formula & space group & case & theory & remark & result & experimental value \\
\hline
Mn2PtPd & Pmmm & +1.2% uniaxial strain along [100] & PBE & doubtful: the run may have ended in a false, metastable or unconverged electronic or spin state & density of states within about 0.4 eV of the Fermi energy 0.491 states/eV per atom & - \\
ordered Cd1.5Mg0.5SnO3 & P4mm, #99 & - & LDA & doubtful & density of states within about 0.4 eV of the Fermi energy 0.080 states/eV per atom & - \\
AgCuAs2S2 & Pmn21, #31 & - & PBE & - & density of states within about 0.4 eV of the Fermi energy 0.095 states/eV per atom & - \\
iron nickel selenide Fe3Ni3Se8 & C2/m, #12 & -1.5% biaxial strain in the (001) plane & optB88-vdW & - & density of states within about 0.4 eV of the Fermi energy 0.787 states/eV per atom; spin polarization around the Fermi energy -17.48 %; highest spin magnetic moment among all atomic sites 0.843 μB & - \\
Fe6CuSn4 intermetallic & R-3m, #166 & - & PBEsol & - & density of states within about 0.4 eV of the Fermi energy 0.648 states/eV per atom; spin polarization around the Fermi energy -27.87 %; highest spin magnetic moment among all atomic sites 2.143 μB & - \\
iron cobalt nickel boride Fe5CoNi2B8 & Pm, #6 & -2% uniaxial strain along [100] & PBEsol & - & density of states within about 0.4 eV of the Fermi energy 0.620 states/eV per atom; spin polarization around the Fermi energy -45.26 %; highest spin magnetic moment among all atomic sites 0.976 μB; strain energy E_s 1.347 meV atom⁻¹; uniaxial stress (tension positive) -3.065 GPa & - \\
niobium titanium nitride NbTiN2 & P-6, #174 & on the lattice of NbRuN2 & PBE & - & density of states within about 0.4 eV of the Fermi energy 0.412 states/eV per atom & - \\
NbWSe4 & C2/m & - & vdW-DF2 & doubtful & density of states within about 0.4 eV of the Fermi energy 0.469 states/eV per atom & - \\
LaMnSi & P4/nmm & spins ferromagnetic & r2SCAN & - & density of states within about 0.4 eV of the Fermi energy 0.664 states/eV per atom; spin polarization around the Fermi energy -53.59 %; highest spin magnetic moment among all atomic sites 2.238 μB & LaMnSi (P4/nmm): ordered moment 3.27 μB (powder, for Mn, 1.4 K, neutron diffraction) \\
gold gallium telluride AuGaTe2 & I4/mcm, #140 & - & LDA & - & density of states within about 0.4 eV of the Fermi energy 0.523 states/eV per atom & - \\
Ag2V3S6Te & P-62m & - & vdW-DF & - & density of states within about 0.4 eV of the Fermi energy 0.463 states/eV per atom & - \\
Ta3WC2 & P3m1 & - & TPSS & - & density of states within about 0.4 eV of the Fermi energy 0.311 states/eV per atom & - \\
Ta2WCo9 & R3m & +0.75% uniaxial strain along [0001] & vdW-DF-cx & - & density of states within about 0.4 eV of the Fermi energy 0.999 states/eV per atom; strain energy E_s 0.955 meV atom⁻¹; uniaxial stress (tension positive) 3.475 GPa & - \\
Ta3Si & P42/n & -1.6% uniaxial strain along [001] & PBEsol & - & density of states within about 0.4 eV of the Fermi energy 0.603 states/eV per atom; strain energy E_s 3.450 meV atom⁻¹; uniaxial stress (tension positive) -3.995 GPa & - \\
Li2La2Zr3Se10 & I4/mmm & at 4 GPa & PBEsol & doubtful & density of states within about 0.4 eV of the Fermi energy 0.098 states/eV per atom & - \\
Hf4AgZnAl6 intermetallic & C2/m, #12 & +3% shear strain between [010] and [100] & rev-vdW-DF2 & - & density of states within about 0.4 eV of the Fermi energy 0.545 states/eV per atom; strain energy E_s 4.051 meV atom⁻¹; stress in shear 2.464 GPa & - \\
ordered Ta0.25Nb0.75S2 & P2/m, #10 & +1% biaxial strain in the (001) plane & GFN1-xTB (tight binding) & - & density of states within about 0.4 eV of the Fermi energy 0.920 states/eV per atom & - \\
hafnium tungsten nitride HfWN2 & P-6, #174 & +2.25% biaxial strain in the (0001) plane & PBE & - & density of states within about 0.4 eV of the Fermi energy 0.169 states/eV per atom; strain energy E_s 21.41 meV atom⁻¹; average in-plane normal stress (+ tensile, − compressive) 12.86 GPa & - \\
Ti2FeSeS2 & C2 & - & PBE & - & density of states within about 0.4 eV of the Fermi energy 0.720 states/eV per atom; highest spin magnetic moment among all atomic sites 2.466 μB & - \\
W2NCl8 & P-1, #2 & - & PBE & doubtful & density of states within about 0.4 eV of the Fermi energy 0.411 states/eV per atom & - \\
LiAg3Rh2O6 & C2/m & +4.5% uniaxial strain along [001] & r2SCAN & - & density of states within about 0.4 eV of the Fermi energy 0.378 states/eV per atom; spin polarization around the Fermi energy -69.89 %; highest spin magnetic moment among all atomic sites 0.567 μB & - \\
WHf2SiO8 & P3m1, #156 & - & PBE & - & density of states within about 0.4 eV of the Fermi energy 0.379 states/eV per atom & - \\
La3Ta2N3O4 & I-4m2 & - & vdW-DF-cx & - & density of states within about 0.4 eV of the Fermi energy 0.259 states/eV per atom & - \\
niobium tungsten oxide Nb3WO8 & C2/m, #12 & +0.75% uniaxial strain along [010] & PBEsol & doubtful: the average over energy may be far from the value at the Fermi level itself, and can even change the other way & density of states within about 0.4 eV of the Fermi energy 0.457 states/eV per atom & - \\